First-principles data

AgGeSeS2 (space group C2/m, monoclinic), -1.5% biaxial strain in the (001) plane
functional: HSE06+D3(BJ)
calculated band gap: 0.00 eV

SnHgZn3S3Te2 (space group Cm, monoclinic)
functional: r2SCANh
calculated band gap: 1.66 eV

Zr2TiS3H3Br3 (space group Cm, monoclinic)
functional: DD-r2SCANH
calculated band gap: 2.39 eV

SrTiIrIn (space group F-43m, cubic)
functional: DFT (r2SCAN)
calculated band gap: 0.64 eV

Ga2TaBiO8 (space group Cmmm, orthorhombic)
functional: hybrid DFT (HSE06)
calculated band gap: 1.76 eV

SO2 (space group P1, triclinic), at 0.5 GPa
functional: N12-SX
calculated band gap: 4.37 eV

B3N2As (space group I-4m2, tetragonal), -2.4% uniaxial strain along [001]
functional: DSH
calculated band gap: 1.84 eV

RuAgZn2 (space group P4/mmm), on the lattice of RuCuZn2
functional: hybrid DFT (HSE06)
calculated band gap: 0.00 eV

Pt5PdGe2Si (space group Amm2)
functional: DFT (LDA)
calculated band gap: 0.00 eV

MoN2F4 (space group P-1, triclinic)
functional: hybrid DFT (HSE06)
calculated band gap: 2.18 eV

RbHS (space group Cmcm, orthorhombic)
functional: DFT (PBEsol)
calculated band gap: 2.94 eV

CdZn6Se7 (space group R3m, rhombohedral)
functional: hybrid DFT (HSE06)
calculated band gap: 1.95 eV

Rb2KInBr4 (space group P2/m)
functional: r2SCAN0+SOC
calculated band gap: 4.76 eV

LaAl2Si2 (space group P-3m1), +1% biaxial strain in the (0001) plane
functional: HISS
calculated band gap: 0.00 eV

RuSn (space group Pm-3m, cubic), on the lattice of RuAl
functional: WC
calculated band gap: 0.00 eV

ZrAuIn (space group F-43m, cubic), -2.25% biaxial strain in the (111) plane
functional: vdW-DF3-opt2
calculated band gap: 0.33 eV

Ga2Al3N5 (space group R3m), at 2 GPa
functional: revPBE0
calculated band gap: 5.04 eV
expt.: Al0.6Ga0.4N (alloy, wurtzite, P63mc): band gap = 4.72 eV (film, 295 K, optical transmission)

HfTi3C4 (space group Cmmm, orthorhombic)
functional: hybrid DFT (HSE06)
calculated band gap: 0.00 eV

Rb6Au4BrCl (space group I4/mmm), on the lattice of Cs6Au4BrCl
functional: hybrid DFT (HSE06)
calculated band gap: 1.45 eV

K2MgGeTe4 (space group I-42m)
functional: hybrid DFT (HSE06)
calculated band gap: 1.44 eV

CoIrF6 (space group R-3, rhombohedral), at 3 GPa
functional: vdW-DF-cx
calculated band gap: 0.00 eV

ScInSe2 (space group Amm2, orthorhombic)
functional: hybrid DFT (HSE06)
calculated band gap: 0.00 eV

CaMgVI6 (space group P312, trigonal), -1% biaxial strain in the (0001) plane
functional: DFT (LDA)
calculated band gap: 1.05 eV

CsAgS (space group P-6m2, hexagonal), on the lattice of RbAgS
functional: WC
calculated band gap: 0.53 eV

Ag2InBiCl6 (space group R3), on the lattice of Na2InBiCl6
functional: hybrid DFT (HSE06)
calculated band gap: 3.74 eV

NaCl-type InTe, -2.4% biaxial strain in the (111) plane
functional: DFT (LDA)
calculated band gap: 0.00 eV
expt.: unstrained InTe (tetragonal TlSe-type, I4/mcm): band gap = 0.4 eV (77 K, scanning tunnelling spectroscopy)

HgCN2 (space group R-3m, rhombohedral)
functional: DFT (r2SCAN)
calculated band gap: 0.98 eV

SnWSSe3 (space group P3m1, trigonal), on the lattice of TiWSSe3
functional: TM
calculated band gap: 0.00 eV

Ta2VCo2Ni (space group C2/m, monoclinic)
functional: PBEsol+SOC
calculated band gap: 0.00 eV

Rb2ScCl5 (space group P4/mmm), on the lattice of Cs2ScCl5
functional: N12-SX
calculated band gap: 5.03 eV

CrSi2 (space group I4/mmm, tetragonal)
functional: DFT (PBEsol)
calculated band gap: 0.00 eV
expt.: CrSi2 (hexagonal): band gap = 0.35 eV (indirect, optical measurements)

In2SnCl2Br2 (space group C2/m, monoclinic)
functional: LDA (VWN)
calculated band gap: 1.54 eV